First-principles data

At the GGA-PBE level, cubic FePb₂TaO₆ (space group Fm3̄m) (fixed ScPb₂TaO₆ cell) shows a largest local spin magnetic moment μ_spin of 4.018 μB. In the lab, unstrained FePb2TaO6 (alloy, R3m) shows an ordered moment of 3.08 μB (for Fe, 10 K, neutron powder diffraction).

According to r²SCAN, Ba2MnSO6 (space group Fm-3m) has a largest local spin magnetic moment μ_spin of 4.500 μB.

According to GGA-PBE, orthorhombic Rb₂MnS₂ (space group Ibam) has a largest local spin magnetic moment μ_spin of 4.120 μB.

According to GGA-PBE, Zr9V4Cr (space group P63/mmc) has a largest local spin magnetic moment μ_spin of 0.000 μB.

At the PBE+SOC level, CdMnTe2 (space group I-42d) (remark: not the ground state) shows a largest local spin magnetic moment μ_spin of 4.314 μB.

According to HSE, tetragonal AgNdO₂ (space group I4₁/amd) has a largest local spin magnetic moment μ_spin of 2.900 μB.

According to PBE+U, tetragonal EuAg₄C₄ (space group P4₂/n) has a largest local spin magnetic moment μ_spin of 6.740 μB.

According to GGA-PBE, rhombohedral Pd₄Ni₃Cu₆Ga (space group R3) has a largest local spin magnetic moment μ_spin of 0.000 μB.

According to PBE+U, monoclinic Rb₂K₄Fe₂O₅ (space group C2/m) has a largest local spin magnetic moment μ_spin of 3.650 μB.

According to GGA-PBE, LiMnAsO4 (space group I-4) has a largest local spin magnetic moment μ_spin of 4.423 μB.

According to GGA-PBEsol, Heusler MnNi₂Sb has a largest local spin magnetic moment μ_spin of 3.423 μB.

At the GGA-PBE level, monoclinic Sc₂FeAlO₆ (space group C2/m) (remark: doubtful) shows a largest local spin magnetic moment μ_spin of 1.894 μB.

According to BLYP, trigonal CaMn₂Sb₂ (space group P3̄m1) has a largest local spin magnetic moment μ_spin of 4.022 μB. In the lab, it shows an ordered moment of 3.38 μB (for Mn, by neutron diffraction, on a powder, where another study found 2.8 μB).

According to PBE+U, orthorhombic Eu₂Zn₅Sb (space group Cmcm) has a largest local spin magnetic moment μ_spin of 6.740 μB.

According to PBE+U, monoclinic Ba₃Co₂Si₄O₁₄ (space group C2) has a largest local spin magnetic moment μ_spin of 3.040 μB.

At the r²SCAN level, orthorhombic BaSrCrO₄ (space group Pna2₁) shows a largest local spin magnetic moment μ_spin of 1.830 μB.

At the GGA-PBE level, Rh2CoSi4 (space group Pnma) shows a largest local spin magnetic moment μ_spin of 0.000 μB.

According to GGA-PBE, Ti2NbVO8 (space group Cmm2) (+3.6% uniaxial strain along [010]) has a largest local spin magnetic moment μ_spin of 1.274 μB, a strain-induced change in total energy of 11.34 meV/atom and a σ_uniaxial (tensile > 0) of 9.024 GPa.

At the r²SCAN level, orthorhombic Sr₂Mn₂O₅ (space group Pbam) shows a largest local spin magnetic moment μ_spin of 3.680 μB. In experiments on Sr2Mn2O5 (Pbam), the ordered moment is 3.44 μB (for Mn, 20 K, neutron powder diffraction).

At the GGA-PBE level, tetragonal La₂CuMn₃Ge₄ (space group P4̄m2) shows a largest local spin magnetic moment μ_spin of 3.210 μB.

At the GGA-PBE level, rhombohedral Lu₂Fe₁₇C₃ (space group R3̄m) shows a largest local spin magnetic moment μ_spin of 2.600 μB.

At the LDA level, an atomically thin sheet of CoCl₂ (cobalt chloride) (biaxially strained in plane by +3.6%) shows a largest local spin magnetic moment μ_spin of 2.382 μB, a strain-induced change in total energy of 14.32 meV/atom and a mean normal membrane stress (tension positive) of 1.847 N/m.

According to GGA-PBE, rhombohedral GdZnPO (space group R3̄m) (+1% [11̄00] uniaxial strain) has a largest local spin magnetic moment μ_spin of 6.877 μB.

According to PBE+U, tetragonal Ba₂WCrO₆ (space group I4/mmm) has a largest local spin magnetic moment μ_spin of 3.670 μB.